{"compound": "Hf3Ta5C6N3", "space_group": "P-31m", "method": "DFT (r2SCAN)", "ΔHf [eV atom⁻¹]": -0.98}
{"compound": "ScNiAl2", "space_group": "Cmcm", "method": "DFT (r2SCAN)", "ΔHf [eV atom⁻¹]": -0.69}
{"compound": "rubidium osmium oxide Rb2Os2O9", "space_group": "C2/m, monoclinic", "method": "DFT (r2SCAN)", "ΔHf [eV atom⁻¹]": -1.31}
{"compound": "Heusler Ni2TiGa", "method": "DFT (r2SCAN)", "ΔHf [eV atom⁻¹]": -0.56, "lab value": "formation enthalpy = -170 kJ/mol (give or take 0.023, by high-temperature direct reaction calorimetry)"}
{"compound": "cadmium sulfide CdS", "space_group": "P63/mmc, hexagonal", "method": "r²SCAN+rVV10", "ΔHf [eV atom⁻¹]": -0.72, "lab value": "CdS (P63mc): formation enthalpy = -161.9 kJ/mol (single crystal, 298 K)"}
{"compound": "ZnBe4O5", "space_group": "P21", "method": "DFT (r2SCAN)", "ΔHf [eV atom⁻¹]": -2.67}
{"compound": "Li-Y-Rh compound LiY2Rh2", "space_group": "P4/mbm, tetragonal", "method": "DFT (PBEsol)", "ΔHf [eV atom⁻¹]": -0.54}
{"compound": "Ag3AsSe4", "space_group": "Pmn21, orthorhombic", "method": "DFT (r2SCAN)", "ΔHf [eV atom⁻¹]": -0.11}
{"compound": "Ta43Se7S10", "space_group": "C2/m, monoclinic", "method": "r²SCAN+rVV10", "ΔHf [eV atom⁻¹]": -0.53}
{"compound": "sodium magnesium gallium telluride NaMg2GaTe4", "space_group": "Pnma, orthorhombic", "method": "r²SCAN+rVV10", "ΔHf [eV atom⁻¹]": -0.82}
{"compound": "Mg-Cr-Pd-Pt compound MgCr2Pd5Pt4", "space_group": "P4/mmm, tetragonal", "method": "DFT (r2SCAN)", "ΔHf [eV atom⁻¹]": -0.34}
{"compound": "B11C3N10", "space_group": "P-6m2", "method": "DFT (r2SCAN)", "ΔHf [eV atom⁻¹]": -1.11}
{"compound": "CsSc6Ir5PtAl2Te2", "space_group": "P-4m2", "method": "DFT (r2SCAN)", "ΔHf [eV atom⁻¹]": -1.17}
{"compound": "Li2BeZnGa2As4", "space_group": "P-4m2, tetragonal", "method": "r²SCAN+rVV10", "ΔHf [eV atom⁻¹]": -0.49}
{"compound": "ScHf3C3N", "space_group": "Pm-3m, cubic", "method": "DFT (r2SCAN)", "ΔHf [eV atom⁻¹]": -1.24}
{"compound": "cadmium zinc telluride CdZnTe2", "space_group": "P-4m2, tetragonal", "method": "HSEsol", "ΔHf [eV atom⁻¹]": -0.55}
{"compound": "scandium carbide Sc3C2", "space_group": "C2/m, monoclinic", "method": "DFT (r2SCAN)", "ΔHf [eV atom⁻¹]": -0.58}
{"compound": "lithium gallium oxide LiGaO2", "space_group": "Fd-3m, cubic", "method": "DFT (r2SCAN)", "ΔHf [eV atom⁻¹]": -2.18}
{"compound": "copper tungsten telluride Cu2WTe4", "space_group": "I-42m, tetragonal", "method": "rev-vdW-DF2", "ΔHf [eV atom⁻¹]": 0.00}
{"compound": "erbium cobalt iodide Er3CoI3", "space_group": "P21/m, monoclinic", "method": "r²SCAN+rVV10", "ΔHf [eV atom⁻¹]": -1.03}
{"compound": "TaV3C", "space_group": "Pnma", "method": "DFT (r2SCAN)", "ΔHf [eV atom⁻¹]": -0.37}
{"compound": "Sn7Nb12O44", "space_group": "P-1", "method": "PBE0", "ΔHf [eV atom⁻¹]": -2.38}
{"compound": "sodium niobium sulfide Na3NbS4", "space_group": "P-421c, tetragonal", "method": "r²SCAN+rVV10", "ΔHf [eV atom⁻¹]": -1.29}
{"compound": "rubidium potassium selenide RbKSe", "space_group": "F-43m, cubic", "method": "DFT (r2SCAN)", "ΔHf [eV atom⁻¹]": -1.27}